Within PET-OMAD-S (machine-learned potential), intermetallic Rh2In2Sn (P-3m1) is found to have a volume of 18.9 Å³ per atom.
Within rVV10, Ge2PtS2Te2 (C2/m) is found to have a volume of 24.6 Å³ per atom.
Within MACE-MPA-0 (machine-learned potential), intermetallic Ta5Rh4Pt (P4/mmm) is found to have a volume of 16.1 Å³ per atom.
Within DFT-PBEsol, Ta2CrFe3 (R-3m) is found to have a volume of 12.7 Å³ per atom.
intermetallic VSn (P6/mmm) was studied in DFT-r2SCAN, where its volume equals 19.7 Å³ per atom.
Within DFT-r2SCAN, Sc2Zr2Se5S (Pm) is found to have a volume of 24.0 Å³ per atom.
Within DFT-PBEsol, MgZnO2 (magnesium zinc oxide) (Pmma) is found to have a volume of 9.5 Å³ per atom.
FeCuCa2O3Se (P4/nmm) was studied in DFT-r2SCAN, where its volume equals 14.2 Å³ per atom.
Within DFT-PBEsol, RhAl6Ge2 (P-62m) is found to have a volume of 16.3 Å³ per atom.
Within DFT-HSE06, ScInZnSe3 (scandium indium zinc selenide) (Cmcm) is found to have a volume of 25.2 Å³ per atom.
K4RbCsO2Cl2 (P4/m) was studied in r2SCAN-L, where its volume equals 28.5 Å³ per atom.
ZnRuFeBa3O9 (P3m1) was studied in DFT-r2SCAN (remark: not the ground state), where its volume equals 12.8 Å³ per atom.
Within DFT-PBEsol, YbFe2Ge2 (ytterbium iron germanide) (I4/mmm) is found to have a volume of 15.4 Å³ per atom.
Within DFT-PBEsol, Ce2Pd2Cd (P4/mbm) is found to have a volume of 22.2 Å³ per atom.
ScVO4 (scandium vanadium oxide) (P2/c) was studied in r2SCAN+rVV10, where its volume equals 10.1 Å³ per atom. As measured, ScVO4 (I41/amd) has a volume of 11.79 Å³/atom (296 K, diffraction).
Rb2HOBr (P21/m) was studied in PET-OMAD-S (machine-learned potential), where its volume equals 25.5 Å³ per atom.
Within DFT-r2SCAN, intermetallic Fe5Co3Pd2 (P4/mmm) is found to have a volume of 12.4 Å³ per atom.
Within DFT-PBEsol, intermetallic Ca6Sc2Cu5Au3 (I4mm) is found to have a volume of 20.8 Å³ per atom.
Within HISS, intermetallic Pd3Pt2Ag3 (Amm2) is found to have a volume of 15.8 Å³ per atom.
Within PET-MAD-S 1.6 (machine-learned potential), intermetallic Ba2SrPd (Immm) is found to have a volume of 47.6 Å³ per atom.
Within BEEF-vdW, Ti3MoCo2Ge3 (Amm2) is found to have a volume of 14.5 Å³ per atom.
CdMnMg2S2Te2 (Cm) was studied in SevenNet-0 (machine-learned potential), where its volume equals 28.4 Å³ per atom.
Within PET-OMat-S (machine-learned potential), MnNb2Ge (manganese niobium germanide) (Ama2) is found to have a volume of 15.5 Å³ per atom.
intermetallic Pd4Cu3Ga2 (P-3m1) was studied in DFT-PBEsol, where its volume equals 13.3 Å³ per atom.
Within PET-OMat-S+D3(BJ) (machine-learned potential), AlBNP (P3m1) is found to have a volume of 11.3 Å³ per atom.
Within r2SCAN+D3(BJ)-ATM, TiVO4 (titanium vanadium oxide) (Pmma) is found to have a volume of 11.1 Å³ per atom.
Within DFT-r2SCAN, Rb2K2BeAs2 (R-3m) is found to have a volume of 36.6 Å³ per atom.
Within HISS+SOC, CsGaBiH (cesium gallium bismuth hydride) (P3m1) (remark: doubtful: the k-mesh, or the interpolation on it, may be too coarse) is found to have a volume of 30.1 Å³ per atom.
Within PET-OMat-S (machine-learned potential), intermetallic YPd2ZnGa2 (P-3m1) is found to have a volume of 17.9 Å³ per atom.
KInTe2 (potassium indium telluride) (I-42d) was studied in DFT-PBEsol, where its volume equals 38.9 Å³ per atom. In experiments on KInTe2 (I4/mcm), the volume is 33.53 Å³/atom (diffraction).
Within DFT-PBEsol, VCoSrBaO6 (F-43m) is found to have a volume of 11.1 Å³ per atom.
Within SevenNet-0 (machine-learned potential), LiNiH3 (R-3m) is found to have a volume of 7.2 Å³ per atom.